Computed values

KVH3 (Pm-3m, cubic) | DFT-PBE | volume per atom: 12 Å3/atom
Ta2VSi6 (C222), +1.5% biaxial strain in the (001) plane | DFT-PBE | volume per atom: 15 Å3/atom
MnFeCo (I4mm, tetragonal), under uniaxial strain of -1% in the [110] direction | DFT-PBEsol (remark: doubtful) | volume per atom: 10 Å3/atom
cubic ZnS | Stillinger-Weber (force field) | volume per atom: 20 Å3/atom; vs experimental value: volume 19.78 Å³/atom (diffraction)
ordered Sc0.25Al0.25In0.5N (P2/m, monoclinic), +1% biaxial strain parallel to (001) | DFT-PBEsol | volume per atom: 11 Å3/atom
Sc5In2N7 (I4/mmm, tetragonal) | DFT-PBEsol | volume per atom: 12 Å3/atom
TaCo4Ni3Si4 (Pm) | DFT-PBEsol | volume per atom: 11 Å3/atom
Sc2InGaO6 (R3), -2.25% biaxial strain in the (10-10) plane | MACE-MPA-0 (machine-learned potential) | volume per atom: 12 Å3/atom
ordered Cd0.5Zn0.5O (P3m1, trigonal), +0.75% biaxial strain parallel to (0001) | DFT (LDA) | volume per atom: 14 Å3/atom
In4GaBi5 (R3m), +0.75% biaxial strain in the (0001) plane | DFT-PBE | volume per atom: 39 Å3/atom
Al5B2P7 (Imm2), +3% biaxial strain in the (001) plane | DFT-PBEsol | volume per atom: 18 Å3/atom
ordered Mg0.5Zn0.5O (P3m1, trigonal), under uniaxial strain of +1% in the [0001] direction | DFT-PBE | volume per atom: 12 Å3/atom